[r2SCAN+rVV10] CsPbTbCl6 (space group No. 149): nearest-neighbour Tb–Cl distance = 2.66 Å, nearest-neighbour Pb–Cl distance = 2.88 Å, nearest-neighbour Cs–Cl distance = 3.43 Å
[DFT (r2SCAN)] LaAgIn2 (space group Cmcm): La-site V_zz = 4.26 ×10²¹ V/m², La-site field-gradient asymmetry parameter = 0.06, La quadrupolar coupling magnitude = 21.2 MHz, La NQR frequency ν_NQR (highest line) = 4.54 MHz, Ag-site V_zz = -3.28 ×10²¹ V/m², Ag-site field-gradient asymmetry parameter = 0.42
[DFT (r2SCAN)] Ta3W2 (space group No. 139): elastic shear modulus = 64.6 GPa, modulus of elasticity = 178 GPa, Poisson's ratio (μ) = 0.38, D_calc = 17.7 g/cm^3, K = 241 GPa, A^U = 0.18 [measured: Ta0.6W0.4 (alloy, Im-3m): Young's modulus = 290 GPa (polycrystal, powder metallurgy, read from smoothed curve), bulk modulus = 237.9 GPa (298 K, ultrasonic pulse superposition)]
[DFT (r2SCAN)] PrSi2 (space group I41/amd) (remark: metallic, and in good metals electrons carry most of the heat): K/G = 2.48, speed of sound (longitudinal) = 5.01 km s⁻¹, shear sound velocity = 2.57 km s⁻¹, mean sound velocity v_m = 2.88 km s⁻¹, characteristic Debye temperature Θ = 310 K, minimum phonon thermal conductivity = 0.74 W m⁻¹ K⁻¹
[DFT (r2SCAN)] Hf4C2SbTe (space group P-6m2): reflectivity at 450 nm = 38 %, reflectivity at 550 nm = 47 %, reflectivity at 633 nm = 55 %, reflectivity at 650 nm = 55 %
[DFT (r2SCAN)] InTe2O5F (space group C2221): elastic shear modulus = 33.7 GPa, modulus of elasticity = 79.9 GPa, Poisson's ratio (μ) = 0.18, D_calc = 5.86 g/cm^3, K = 40.9 GPa, A^U = 0.31
[DFT (r2SCAN)] braggite (PdPt3S4): heat of formation = -0.5 eV/atom
[r2SCAN+U] Na2TlNiO4 (space group No. 10): nearest-neighbour Ni–O distance = 1.91 Å, nearest-neighbour Tl–O distance = 2.20 Å, nearest-neighbour Na–O distance = 2.31 Å
[DFT (r2SCAN)] LiTlCaF6 (space group No. 102): splitting of the top two valence bands = 0.00 eV
[DFT (r2SCAN)] Fe4NiPd15 (space group P4/mmm): magnetization M = 1.0 Bohr magnetons per atom
[DFT (r2SCAN)] BaCoSi2 (space group R-3m): magnetization M = 0.0 Bohr magnetons per atom
[DFT (r2SCAN)] LaCu2Al (space group No. 166): electronic density of states at the Fermi level N(E_F) = 0.67 per eV per atom
[r2SCAN+rVV10 shifted to the HSE06 gap] RbPbLaCl6 (space group No. 163): static refractive index n(0) = 1.71, ε_∞ = 2.93, real refractive index (589 nm) = 1.74, static electronic birefringence = 0.044, birefringence at a wavelength of 589 nm = 0.048, constringence = 34
[DFT (r2SCAN)] La3Ir2Cu4 (space group No. 12): elastic constant C46 = 5.5 GPa
[DFT (r2SCAN)] Ba7Au4O (space group No. 12): plasma frequency ω_p = 2.27 eV, Fermi velocity v_F (rms) = 3.18 ×10⁵ m/s, resistivity–mean free path product (ρλ) = 32.4 ×10⁻¹⁶ Ω m², minimum plasma frequency = 1.86 eV, highest plasma frequency ω_p in any direction = 2.61 eV, resistivity–mean free path product along the best axis = 24.8 ×10⁻¹⁶ Ω m²
[DFT (r2SCAN)] Hf6FeZn2 (space group P-62m): DOS at the Fermi level (SOC included) = 1.12 per eV per atom, spin-orbit-corrected cohesive energy E_coh = 4.96 eV/atom
[DFT (r2SCAN)] CaMnCoC2 (space group No. 119): nearest-neighbour Co–C distance = 1.94 Å, nearest-neighbour Mn–C distance = 1.94 Å, nearest-neighbour Ca–C distance = 2.94 Å
[r2SCAN+rVV10] SrLa3Bi4 (space group No. 13): electronic density of states at the Fermi level N(E_F) = 0.59 per eV per atom
[DFT (r2SCAN)] Rb3PbHg2F9 (space group No. 164): m* of holes parallel to the (001) plane = 0.86 m_0, hole effective mass along the c axis = 0.77 m_0
[DFT (r2SCAN)] Ru2TiGe (space group No. 123): Ge 4p orbital occupancy per atom = 2.8, band center ε_4p − E_F of occupied Ge states = -4.96 eV
[r2SCAN+rVV10] In4As3S (space group No. 121): In 5s orbital occupancy per atom = 1.1, band center ε_5s − E_F of occupied In states = -6.96 eV, In 5p orbital occupancy per atom = 1.6, As 4s orbital occupancy per atom = 1.5, band center ε_4s − E_F of occupied As states = -12.02 eV, As 4p orbital occupancy per atom = 3.7
[DFT (r2SCAN)] TiVRhIn (space group No. 216): site-resolved magnetic moment (Ti) = 0.23 μB, site-resolved magnetic moment (V) = 2.36 μB, site-resolved magnetic moment (Rh) = 0.04 μB
[DFT (r2SCAN)] YPt2In (space group Amm2): average volume of yttrium atoms by Bader partitioning = 14.3 Å³, average volume of platinum atoms by Bader partitioning = 24.5 Å³, average volume of indium atoms by Bader partitioning = 18.5 Å³
[r2SCAN shifted to the HSE06 gap] La2SnO5 (space group No. 62): refractive index at 589 nm for light polarized along a = 2.00, RI at 589 nm (along b) = 2.02, n (E ∥ c, λ = 589 nm) = 2.00
[DFT (r2SCAN)] KAgZrSeS2 (space group No. 11): electron effective mass m_n* (density of states) = 1.3 m_0, effective density of states for electrons at T = 300 K = 3.7e+19 cm^-3, CB1–CB2 separation = 0.20 eV, m_h = 0.80 m_0, m*_DOS,h = 1.4 m_0, VB effective density of states at 300 K = 4.3e+19 cm^-3
[r2SCAN+U] MgMnP4O12 (space group No. 15): average volume of magnesium atoms by Bader partitioning = 4.8 Å³, average volume of manganese atoms by Bader partitioning = 9.7 Å³, average volume of phosphorus atoms by Bader partitioning = 2.8 Å³, average volume of oxygen atoms by Bader partitioning = 16.1 Å³
[DFT (r2SCAN)] KAlF4 (space group No. 127): D_calc = 3.03 g/cm^3
[DFT (r2SCAN)] LiNiUSe3 (space group No. 11): Ni 3d orbital occupancy per atom = 8.8, band center ε_3d − E_F of occupied Ni states = -1.88 eV, U 6d orbital occupancy per atom = 2.4, U 5f orbital occupancy per atom = 2.9, band center ε_5f − E_F of occupied U states = -0.87 eV, Se 4p orbital occupancy per atom = 4.6
[DFT (r2SCAN)] Rh4Si3Sb (space group Pm): Sb 5p orbital occupancy per atom = 3.1, band center ε_5p − E_F of occupied Sb states = -4.35 eV
[r2SCAN+rVV10] AgGaTeS (space group No. 9): hole eff. mass (23° from bc-plane normal) = 0.20 m_0, hole effective mass along b = 0.79 m_0, hole effective mass m_h* at 23° from [001] = 1.1 m_0
[r2SCAN+U] CoMn(PO4)2 (space group P1): depth of the opposite-spin VBM below the overall VBM = 0.80 eV, absolute difference between majority- and minority-spin CBM energies = 0.30 eV
[DFT (r2SCAN)] Fe3Ni4Al (space group No. 139): bulk elastic modulus = 185 GPa